First-principles data

According to r2SCAN, HfSe2 [P21/c] (remark: doubtful) has a static relative permittivity of 22.1. In the lab, HfSe2 (CdI2 type, P-3m1) shows a static permittivity of 38.2 (in the basal plane, 298 K, from oscillator fit to reflectance, infrared reflectance).
According to PBEsol, monoclinic ZnInGaTe4 [C2] (remark: doubtful: it relaxed to a cell whose proportions differ from the given one's by over 8%) has a static relative permittivity of 14.1.
At the PBEsol level, rhombohedral Li2HCl [R-3m] shows a static relative permittivity of 16.6.
According to PBEsol, monoclinic InGaAl2N4 [Pm] (+1.5% uniaxial strain along [100]) has a static relative permittivity of 10.2.
At the PBEsol level, anhydrite II (anhydrous calcium sulfate) (+0.5% biaxial strain in the (100) plane) shows a static relative permittivity of 7.2. In the lab, unstrained CaSO4 (anhydrite, Cmcm) shows a static permittivity of 6.3 (logging-tool table value, heading misprinted as farads/m).
According to PBE, YScInN3 [P3m1] (+3% biaxial strain in the (0001) plane) has a static relative permittivity of 75.3.
According to PBEsol, SnSiO4 [F-43m] has a static relative permittivity of 4.4.
At the PBEsol level, 2H-zinc monoselenide (+1.5% biaxial strain in the (0001) plane) (remark: doubtful) shows a static relative permittivity of 10.3. Experiment gives unstrained ZnSe (F-43m) a static permittivity of 9.1 (unclamped).
At the PBEsol level, tetragonal HfZrN2F2 [P-4m2] shows a static relative permittivity of 31.5.
According to PBEsol, orthorhombic ordered Ge0.5Si0.5O2 [P21212] has a static relative permittivity of 12.5.
According to PBEsol, rock-salt potassium iodide (-1% uniaxial strain along [110]) has a static relative permittivity of 5.4. Experimentally, unstrained KI (Fm-3m) has a static permittivity of 5.1.
According to PBE, rhombohedral K2TaSbO6 [R-3] (on the lattice of Ag2TaSbO6) has a static relative permittivity of 17.2.
According to LDA, rhombohedral caesium hexafluoroarsenate (CsAsF6) [R-3] (on the lattice of CsSbF6) has a static relative permittivity of 4.8.
According to PBEsol, YScAl2N4 [C2/m] has a static relative permittivity of 36.2.
At the PBE level, ZrGeO4 [Cmmm] (remark: doubtful) shows a static relative permittivity of 26.8.
According to r2SCAN+D3(BJ), rhombohedral InGa4AlP6 [R3] (-1% biaxial strain in the (0001) plane) has a static relative permittivity of 10.9.
According to PBEsol, anatase titanium(IV) oxide [I41/amd] (+1% biaxial strain in the (001) plane) has a static relative permittivity of 60.2. In experiments on unstrained TiO2 (anatase, I41/amd), the static permittivity is 30.
At the PBEsol level, RbKS3 [Cmc21] (+1.5% uniaxial strain along [001]) shows a static relative permittivity of 7.4.
At the PBE level, willemite-II Si3N4 [I-43d] (+2% biaxial strain in the (001) plane) shows a static relative permittivity of 9.5. Experimentally, unstrained Si3N4 (amorphous) has a static permittivity of 7.5.
According to r2SCAN, vacancy-ordered double perovskite cesium hexachlorotellurate(IV) (-2% biaxial strain in the (001) plane) has a static relative permittivity of 6.6.
According to PBE, ZnTe [F-43m] (+3% uniaxial strain along [110], other dimensions held) (remark: doubtful) has a static relative permittivity of 12.8. When unstrained ZnTe (zincblende, F-43m) is measured, the static permittivity is 10.1 (single crystal).
According to PBE, CuAu-ordered In0.5Ga0.5P [P-4m2] (+3% biaxial strain in the (001) plane) (remark: doubtful) has a static relative permittivity of 15.8.
According to PBEsol, orthorhombic TiGeO4 [Cmmm] (at 2.5 GPa) (remark: doubtful) has a static relative permittivity of 55.0.
At the PBEsol level, KNaAl2Te4 [I422] shows a static relative permittivity of 15.6.
At the LDA level, zinc-blende AlP [F-43m] shows a static relative permittivity of 10.5. As measured, it has a static permittivity of 9.8 (zincblende).
At the PBEsol level, tetragonal ordered MgS0.5Se0.5 [P-4m2] (+2% biaxial strain in the (001) plane, other dimensions held) shows a static relative permittivity of 7.3.
At the PBE level, orthorhombic ordered Mg0.75Zn0.25O [Pmmm] shows a static relative permittivity of 13.8.
According to PBE, cubic AuCo4GaS8 [F-43m] (remark: doubtful) has a static relative permittivity of 22.1.
At the PBE level, rhombohedral boron subphosphide (B6P) [R-3m] (at 4.5 GPa) shows a static relative permittivity of 7.8.
According to PBEsol, rhombohedral Li2TaSbO6 [R3] has a static relative permittivity of 23.3.
At the PBE level, trigonal ordered Mg0.5Zn0.5O [P3m1] (+1.5% biaxial strain in the (0001) plane, other dimensions held) shows a static relative permittivity of 8.4.
According to PBE+D3(BJ), tetragonal Ti2CO2 [I-4m2] (on the lattice of Ge2CO2) (remark: doubtful) has a static relative permittivity of 17.1.